Calculated properties

Task: estimate the PBE result for SnCuPF (P4/mmm).
Answer: elastic Debye temperature 318.9 K

As measured, GaN (P63mc) has a Debye temperature of 600 K (298 K).
Q: What does PBE give for α-gallium mononitride?
A: The elastic Debye temperature is 608.5 K.

Task: estimate the LDA result for In<sub>2</sub>GaSb<sub>3</sub> (P3m1).
Answer: elastic Debye temperature 217.4 K

When CdS (P63mc) is measured, the Debye temperature is 216 K (calorimetric, low-temperature limit, T = 0; Mn impurity present).
Q: What does MACE-MPA-0+D3(BJ) (machine-learned potential) give for B1 cadmium monosulfide?
A: The elastic Debye temperature is 294.2 K.

Task: estimate the PBEsol result for Al2NbSbO8 (Cm).
Answer: elastic Debye temperature 589.9 K

Q: What does PBE give for ScBi2AlO6 (P-6m2)?
A: The elastic Debye temperature is 356.8 K.

Q: What does PBEsol give for full-Heusler MnCo<sub>2</sub>Ge?
A: The elastic Debye temperature is 502.9 K.

Q: What does PBEsol give for Cs3Cl2Br (Immm)?
A: The elastic Debye temperature is 126.8 K.

Q: What does PBE give for NbSeF<sub>2</sub> (P4/mmm)?
A: The elastic Debye temperature is 373.8 K.

Task: estimate the PBE result for ordered Sn<sub>0.2</sub>Si<sub>0.8</sub>C (I-4m2).
Answer: elastic Debye temperature 880.2 K

Task: estimate the PBE result for Mg<sub>4</sub>ZrSiO<sub>8</sub> (C2/m).
Answer: elastic Debye temperature 667.5 K

Task: estimate the PET-OMat-S (machine-learned potential) result for ordered Sn<sub>0.1</sub>Si<sub>0.4</sub>Ge<sub>0.5</sub> (Cm).
Answer: elastic Debye temperature 373.7 K

Task: estimate the LDA result for MgScS<sub>2</sub>I (I-4m2).
Answer: elastic Debye temperature 204.0 K

Q: What does PBEsol give for ordered Ca<sub>0.5</sub>Ba<sub>0.5</sub>O<sub>2</sub> (P2<sub>1</sub>/c)?
A: The elastic Debye temperature is 380.8 K.

Experimentally, Si (Ia-3) has a Debye temperature of 517 K (polycrystal, calorimetric, low-temperature heat capacity).
Q: What does LDA give for elemental silicon (Ia-3) (remark: doubtful)?
A: The elastic Debye temperature is 609.2 K.

Experiment gives NbC (NaCl type, Fm-3m) a Debye temperature of 637 K (298 K, diffraction, X-ray Debye-Waller factors).
Task: estimate the PBE result for columbium carbide (P6<sub>3</sub>/mmc).
Answer: elastic Debye temperature 619.2 K

Q: What does MACE-MPA-0 (machine-learned potential) give for InGaAlSb3 (Cm)?
A: The elastic Debye temperature is 220.8 K.

In the lab, Ir (Fm-3m) shows a Debye temperature of 420 K (calorimetric, fit of specific heat).
Q: What does SevenNet-l3i5 (machine-learned potential) give for hcp iridium (P6<sub>3</sub>/mmc)?
A: The elastic Debye temperature is 308.8 K.

Task: estimate the PBEsol result for ordered Sn<sub>0.25</sub>Si<sub>0.25</sub>Ge<sub>0.5</sub> (Pmm2).
Answer: elastic Debye temperature 324.9 K

Q: What does GFN1-xTB (tight binding) give for InGaAlAs3 (Cm)?
A: The elastic Debye temperature is 227.5 K.

Task: estimate the PBE result for ordered Nb<sub>0.5</sub>Ta<sub>0.5</sub>Ge (P4/mmm).
Answer: elastic Debye temperature 311.1 K

Task: estimate the CHGNet 0.3.0 (machine-learned potential) result for WMoS<sub>3</sub>O (P1).
Answer: elastic Debye temperature 307.6 K

Task: estimate the LDA result for arsenic mononitride (Cmc2<sub>1</sub>).
Answer: elastic Debye temperature 398.7 K

When GaP (cubic, F-43m) is measured, the Debye temperature is 445 K (300 K).
Q: What does PET-OMAD-S (machine-learned potential) give for rock-salt GaP (Fm-3m)?
A: The elastic Debye temperature is 323.5 K.

Task: estimate the PBEsol result for ZrSiN<sub>2</sub>O (Cc).
Answer: elastic Debye temperature 493.3 K

Task: estimate the MACE-MPA-0 (machine-learned potential) result for ordered Ga<sub>0.875</sub>In<sub>0.125</sub>As (Pm).
Answer: elastic Debye temperature 271.7 K

Task: estimate the PBEsol result for LuGa<sub>2</sub>AlO<sub>6</sub> (R3).
Answer: elastic Debye temperature 528.3 K

Task: estimate the LDA result for lithium tellurite (Cc).
Answer: elastic Debye temperature 355.1 K

Q: What does r²SCAN give for CaCuO<sub>2</sub> (P4/mmm)?
A: The elastic Debye temperature is 572.6 K.

When WO3 (phase not stated) is measured, the Debye temperature is 380 K (1 to 55 K, calorimetric, heat capacity).
Q: What does r²SCAN give for WO3 (Pm-3m)?
A: The elastic Debye temperature is 610.9 K.

Q: What does PBEsol give for Ba<sub>2</sub>SnZrO<sub>6</sub> (P4/mmm)?
A: The elastic Debye temperature is 515.9 K.

In experiments on InBi (P4/nmm), the Debye temperature is 139.8 K (calorimetric, low-temperature specific heat).
Q: What does PBE give for InBi (F-43m)?
A: The elastic Debye temperature is 137.2 K.